{"formula": "orthorhombic PNF2", "sg": "Cmc2_1, #36", "observed": "volume = 14.20 Å³/atom (diffraction)", "xc": "PET-MAD-S 1.6+D3(BJ) (machine-learned potential)", "average volume per atom [Å^3/atom]": 13.1}
{"formula": "tetragonal Ta8Co", "sg": "I4/mmm, #139", "xc": "DFT-r2SCAN", "average volume per atom [Å^3/atom]": 17.1}
{"formula": "rhombohedral UO2F2 (uranyl fluoride)", "sg": "R-3m, #166", "observed": "volume = 16.03 Å³/atom (diffraction)", "xc": "rVV10", "average volume per atom [Å^3/atom]": 15.6}
{"formula": "Cd4Hg2MgZnTe8", "sg": "P1", "xc": "DFT-HSE06", "average volume per atom [Å^3/atom]": 34.3}
{"formula": "orthorhombic TiCu2Ni3", "sg": "Imm2, #44", "xc": "SevenNet-l3i5 (machine-learned potential)", "average volume per atom [Å^3/atom]": 12.2}
{"formula": "Zr2TiZn3", "sg": "P4/mmm", "xc": "PET-MAD-S 1.6 (machine-learned potential)", "average volume per atom [Å^3/atom]": 17.3}
{"formula": "Cd3Zn2S2Se3", "sg": "R3m", "xc": "DFT-PBEsol", "average volume per atom [Å^3/atom]": 24.4}
{"formula": "Y2Ni2O5", "sg": "P42/m", "xc": "TM", "average volume per atom [Å^3/atom]": 11.4}
{"formula": "Ca3Zn2Ga", "sg": "P-3m1", "xc": "MACE-MPA-0 (machine-learned potential)", "average volume per atom [Å^3/atom]": 24.9}
{"formula": "Hf5NbC3", "sg": "P31m", "xc": "PET-OMat-S (machine-learned potential)", "average volume per atom [Å^3/atom]": 16.1}
{"formula": "Sn6TeS8", "sg": "Cm", "xc": "rev-vdW-DF2", "average volume per atom [Å^3/atom]": 24.3}
{"formula": "monoclinic Al2Ga6TeS5Se2", "sg": "Cm, #8", "xc": "rev-vdW-DF2", "average volume per atom [Å^3/atom]": 23.8}
{"formula": "orthorhombic LaIrIn4", "sg": "Pmma, #51", "xc": "DFT-PBEsol", "average volume per atom [Å^3/atom]": 23.0}
{"formula": "orthorhombic SrAu2SiSe4", "sg": "I222, #23", "xc": "r²SCAN+D4", "average volume per atom [Å^3/atom]": 26.2}
{"formula": "Co11Pb4Si", "sg": "Pm-3m", "xc": "DFT (LDA)", "average volume per atom [Å^3/atom]": 12.8}
{"formula": "orthorhombic MoPd2", "sg": "Cmcm, #63", "xc": "DFT-PBEsol", "average volume per atom [Å^3/atom]": 14.6}
{"formula": "orthorhombic In2Ga6As3PSb4", "sg": "Fmm2, #42", "xc": "DFT-HSE06", "average volume per atom [Å^3/atom]": 26.8}
{"formula": "tetragonal LaScAl2O6", "sg": "P4/mmm, #123", "xc": "DFT-r2SCAN", "average volume per atom [Å^3/atom]": 10.1}
{"formula": "tetragonal TaNbSn", "sg": "I4mm, #107", "xc": "DFT-PBEsol", "average volume per atom [Å^3/atom]": 18.7}
{"formula": "hexagonal Zr3O", "sg": "P6_322, #182", "observed": "Zr3O (R-3c): volume = 17.83 Å³/atom (diffraction)", "xc": "DFT-PBEsol", "average volume per atom [Å^3/atom]": 17.4}
{"formula": "tetragonal WPt3Cu2", "sg": "P4/mmm, #123", "xc": "revTPSS", "average volume per atom [Å^3/atom]": 13.9}
{"formula": "Ba3Sr", "sg": "P-6m2", "xc": "DFT-r2SCAN", "average volume per atom [Å^3/atom]": 63.6}
{"formula": "tetragonal YScAl2", "sg": "P4/mmm, #123", "xc": "DFT-PBEsol", "average volume per atom [Å^3/atom]": 20.7}
{"formula": "monoclinic HfTa2MoC4", "sg": "C2/m, #12", "xc": "DFT-PBEsol", "average volume per atom [Å^3/atom]": 11.0}